{"compound": "WHfS4", "space_group": "Cmm2", "method": "rev-vdW-DF2", "volume [Å³ per atom]": 19.9}
{"compound": "Bi4ZnMgSe8", "space_group": "R3m, No. 160", "method": "r2SCAN", "mean electron effective mass [electron masses]": 0.29}
{"compound": "pre-perovskite PbTiO3", "space_group": "I4/m", "system": "-3.6% uniaxial strain along [001]", "method": "MACE-MPA-0 (machine-learned potential)", "volume [Å³ per atom]": 15.4, "measured": "unstrained PbTiO3 (I4/m): volume = 14.65 Å³/atom (293 K, diffraction)"}
{"compound": "ZnCo2Y3", "space_group": "P4/mmm, No. 123", "method": "LDA+U", "density of states within about 0.2 eV of the Fermi level [states/eV per atom]": 0.749, "spin polarisation near the Fermi level [%]": -0.75, "largest spin moment on one atom [μB]": 0.130}